| crystal | symmetry | case | theory | remark | result | measured |
|---|---|---|---|---|---|---|
| tetragonal iron cobalt germanide Fe<sub>3</sub>Co<sub>4</sub>Ge | P4/mmm | - | OFR2 | - | computed E<sub>gap</sub> 0.00 eV | - |
| monoclinic lithium nickel aluminum oxide Li<sub>2</sub>Ni<sub>3</sub>AlO<sub>6</sub> | C2 | - | r2SCAN+U | without LO-TO splitting | highest optical phonon frequency at Γ 607 1/cm | - |
| tetragonal intermetallic MgV<sub>4</sub>Ru<sub>5</sub> | P4/mmm | - | r2SCAN, from the Fermi surface | - | average Drude plasma frequency 3.66 eV | - |
| LT-TiPtGe | - | - | Boltzmann equation in r2SCAN+rVV10 | - | Wigner coherence term as a fraction of the total lattice thermal conductivity at room temperature (r2SCAN, Boltzmann transport) 0.85 %; κ<sub>L</sub>,max/κ<sub>L</sub>,min at room temperature (r2SCAN, BTE) 1.00; lattice contribution to the thermal conductivity along the least conducting axis at room temperature, calculated by solving the BTE with the r²SCAN functional 28.88 W m-1 K-1; average frequency-normalised phonon broadening at room temperature from r2SCAN including dispersion interactions 0.4 %; isotropically averaged lattice contribution to the thermal conductivity at room temperature (vdW-corrected r2SCAN) 28.88 W m-1 K-1 | - |
| tetragonal lanthanum magnesium antimonide La<sub>2</sub>MgSb<sub>4</sub> | P-4m2 | non-spin-polarized | vdW-DF-cx | - | ΔH<sub>f</sub> -0.85 eV per atom | - |
| orthorhombic intermetallic CaPtAl | Pnma | (201) surface plane | r²SCAN | - | electron work function 3.35 eV | - |
| In2SbAs | I-42d | - | HSE06+D3 | - | computed E<sub>gap</sub> 0.54 eV | InAs0.50Sb0.50 (alloy, zinc blende, F-43m): band gap 0.11 eV (film, 5 K, magneto-infrared transmission) |
| tetragonal potassium vanadium oxide K<sub>3</sub>VO<sub>4</sub> | I-42m | - | r2SCAN+rVV10 | - | volumetric mass density 2.66 g/cm³; energy above the convex hull of competing phases 59 meV per atom; atomisation energy per atom 4.73 eV per atom | - |